DFT results

With revPBE, we obtain for Au2AlSn (P-6m2) (-1.5% uniaxial strain along [0001]) an average volume per atom of 21.8 Å^3/atom.
Calculations on trigonal La3ScO6 (P3m1, no. 156) with GGA-PBE (remark: doubtful: it includes the strain energy of another functional's geometry) yield a ΔH_f of -3.26 eV/atom.
Calculations on Ni3Cu5 (P2/m) (+1.5% biaxial strain in the (010) plane, other dimensions held) with GGA-PBE yield an average nearest-neighbor distance ⟨d_NN⟩ of 2.529 Å, a distance from nickel to the closest atom in its first coordination shell of 2.529 Å and a maximum first-shell Ni–neighbour separation r_max of 2.595 Å.
Calculations on monoclinic ordered Sn0.5Si0.5O2 (P2, no. 3) (-1.6% biaxial strain in the (100) plane) with HSE yield a calculated band gap E_g of 4.00 eV.
Calculations on LiTaO3 (P4/mbm) with HSE yield a calculated band gap E_g of 3.84 eV. As measured, LiTaO3 (R3c) has a band gap of 4.6 eV.
With PET-OMat-S+D3(BJ) (machine-learned potential), we obtain for hexagonal SnSSe (P63mc, no. 186) (-0.8% biaxial strain in the (0001) plane) a strain energy per atom of 1.370 meV atom⁻¹ and a mean in-plane normal stress in the tension-positive convention of -1.172 GPa.
Calculations on TiVO4 (Cmmm) (-2.4% biaxial strain in the (100) plane) with GGA-PBEsol yield a maximum first-shell V–neighbour separation r_max of 1.938 Å and an out-of-plane strain normal to (100) of 0.889 %.
With BLYP, we obtain for trigonal mercury sulfide (P3121, no. 152) (remark: doubtful) a D(E) averaged from about 0.4 eV below to about 0.4 eV above E_F of 0.294 states/eV per atom.
Calculations on Re2CoSi (F-43m) with RPBE yield a magnetization M of 0.48 μB/atom.
Calculations on an atomically thin sheet of ordered TiTe1.5S0.5 (-3% biaxial strain in its plane) with WC yield a D(E) averaged from about 0.2 eV below to about 0.2 eV above E_F of 0.715 states/eV per atom, a strain energy per atom of 16.60 meV atom⁻¹ and an average in-plane stress (tensile positive) of -2.430 N/m.
With SevenNet-0+D3(BJ) (machine-learned potential), we obtain for orthorhombic ordered BaZr0.5Ti0.5O3 (Pmm2, no. 25) an average volume per atom of 14.2 Å^3/atom.
Calculations on monoclinic Ta2NbPO10 (Pm, no. 6) with GGA-PBE yield a hole effective mass m_h* harmonically averaged over directions of 1.952 m₀.
With PBE+U, we obtain for cubic Ca2TiMnO6 (Fm-3m, no. 225) (remark: not the ground state) a highest spin moment of any atom of 2.725 μ_B.
Calculations on monoclinic BaHf2O5 (C2/m, no. 12) (+0.75% uniaxial strain along [010]) with GGA-PBEsol yield a lattice parameter along the a axis of 18.09 Å, a b-axis lattice constant of 4.110 Å, a lattice parameter c of 9.713 Å, a D_calc of 8.112 g/cc, an average nearest-neighbor distance ⟨d_NN⟩ of 2.084 Å and a distance from hafnium to the closest atom in its first coordination shell of 1.921 Å.
Calculations on tetragonal ordered Zr0.5Ti0.5O2 (I-4m2, no. 119) (-1% biaxial strain in the (001) plane) with GGA-PBE yield a calculated min. direct gap of 2.528 eV. In the lab, unstrained Zr0.5Ti0.5O2 (alloy, Pbcn) shows a band gap of 3.65 eV (diffuse reflectance at room temperature).
Calculations on Ag3Au3Sn2 (R-3m) with GGA-PBEsol yield an average volume per atom of 18.6 Å^3/atom.
Calculations on CuAu-ordered Al0.5Ga0.5As (P-4m2, no. 115) (+1.5% biaxial strain in the (110) plane) with r²SCAN yield a calculated band gap E_g of 1.30 eV.
Calculations on CuSrH3 (Pm-3m) with GGA-PBEsol yield a D(E) averaged from about 0.2 eV below to about 0.2 eV above E_F of 0.051 states/eV per atom, a polycrystalline shear modulus in the Voigt-Reuss-Hill approximation of 46.78 GPa, a VRH-averaged elastic modulus E of 116.4 GPa, an elastic modulus C11 of 123.7 GPa, an elastic modulus C12 of 51.60 GPa and an elastic modulus C44 of 55.68 GPa.
With PBE+D3(BJ), we obtain for trigonal Ta3VS7Se (P3m1, no. 156) (on the lattice of Ta3NbS7Se) a calculated band gap E_g of 0.00 eV.
With CHGNet 0.3.0 (machine-learned potential), we obtain for cubic ordered Zn0.5Cd0.5Co2O4 (F-43m, no. 216) (remark: without LO-TO splitting) a highest phonon wavenumber at q = 0 (without LO–TO splitting) of 624 cm^-1.
With PET-OMat-S (machine-learned potential), we obtain for an atomically thin sheet of cadmium iodide (+0.75% biaxial strain in its plane) a strain energy per atom of 0.576 meV atom⁻¹ and an average in-plane stress (tensile positive) of 0.224 N/m.
Calculations on K2SbNbO6 (Fm-3m) with GGA-PBEsol yield an average electron effective mass of 0.35 m₀.
Calculations on monoclinic TiNbVN3 (C2/m, no. 12) with GGA-PBEsol (remark: doubtful: it includes the strain energy of another functional's geometry) yield a relative energy vs. Imm2 ordering of -6.981 meV atom⁻¹.
Calculations on tetragonal Bi2RuVO6 (P4/mmm, no. 123) (at 4 GPa) with PBEsol+U+D3(BJ) (remark: doubtful) yield a magnetization M of 0.07 μB/atom.